Simulation summary

Q: What does r²SCAN+D3 give for wolframite-type magnesium molybdate?
A: The average volume per atom is 10.8 A^3/atom.
When MgMoO4 (C2/m) is measured, the volume is 13.23 Å³/atom (293 K, diffraction).

Task: estimate the PBE result for ThCr2Si2-type Pd2BaAs2.
Answer: average volume per atom 21.7 A^3/atom

Task: estimate the PBEsol result for tungsten(IV) chloride (C2/m).
Answer: average volume per atom 24.8 A^3/atom

Q: What does HSE06 give for Ga2Na2GeS6 (Fdd2)?
A: The average volume per atom is 24.1 A^3/atom.
In experiments on it, the volume is 23.31 Å³/atom (293 K, diffraction).

Task: estimate the optB86b-vdW result for double perovskite cesium sodium iron chloride.
Answer: average volume per atom 27.2 A^3/atom
As measured, it has a volume of 27.64 Å³/atom (300 K, diffraction).

Q: What does BLYP give for SrZrO3 (Pnma)?
A: The average volume per atom is 14.5 A^3/atom.
In the lab, it shows a volume of 13.79 Å³/atom (diffraction).

Task: estimate the HSE06 result for Sr2(VO)3(SeO3)5 (Pnma).
Answer: average volume per atom 14.8 A^3/atom
In experiments on it, the volume is 14.57 Å³/atom (293 K, diffraction).

Q: What does PBEsol give for B2 zirconium cobalt?
A: The average volume per atom is 15.4 A^3/atom.
In experiments on it, the volume is 16.29 Å³/atom (diffraction).

Q: What does rVV10 give for Cr3C2 (Pnma)?
A: The average volume per atom is 8.9 A^3/atom.
In the lab, it shows a volume of 8.98 Å³/atom (diffraction).

Q: What does vdW-DF-cx give for anatase titanium(IV) oxide (I41/amd)?
A: The average volume per atom is 11.4 A^3/atom.
Measurements on TiO2 (I41/amd) find a volume of 11.35 Å³/atom (298 K, diffraction).

Q: What does PBE+D3 give for iron dibromide (P-3m1) (remark: D3 may have made this false)?
A: The average volume per atom is 24.2 A^3/atom.
As measured, it has a volume of 25.63 Å³/atom (293 K, diffraction).

Task: estimate the HSE06 result for Mn2SrAs2 (P-3m1).
Answer: average volume per atom 23.9 A^3/atom

Task: estimate the PBE+U result for GdMnO3 (Pnma).
Answer: average volume per atom 12.1 A^3/atom
In experiments on it, the volume is 11.59 Å³/atom (diffraction).

Q: What does revPBE give for ZnErCsSe3 (Cmcm)?
A: The average volume per atom is 32.4 A^3/atom.
Experiment gives it a volume of 29.45 Å³/atom (153 K, diffraction).

Task: estimate the MS2 result for Cs2MgGe3Se8 (P212121).
Answer: average volume per atom 33.0 A^3/atom
Experimentally, Cs2MgGe3Se8 (P212121) has a volume of 30.95 Å³/atom (293 K, diffraction).

Q: What does r2SCAN give for rock-salt TmAs (Fm-3m)?
A: The average volume per atom is 23.3 A^3/atom.
In the lab, it shows a volume of 23.28 Å³/atom (diffraction).